First-principles data

Within vdW-DF-cx, NiPt in P-6m2 is found to have a net moment of 0.52 μB per atom. In the lab, Ni0.5Pt0.5 (alloy, Fm-3m) shows a saturation moment per atom of 0.22 μB (average moment per atom).

Within r2SCAN, a boron dopant on a carbon site (B_{C}) in cubic vanadium carbide (1/16 substitution) is found to have a lattice constant a of 4.156 Å, a mean distance from the doped site to its 6 nearest neighbours of 2.119 Å and a change in volume per atom of 0.523 %.

Zn4SeS3 in P-43m was studied in LDA, where its calculated band gap equals 1.67 eV.

Within PET-OMAD-S (machine-learned potential), Ga2AlPAs2 in Imm2 is found to have a lowest optical phonon at the zone centre (negative if imaginary) of 71.83 cm⁻¹.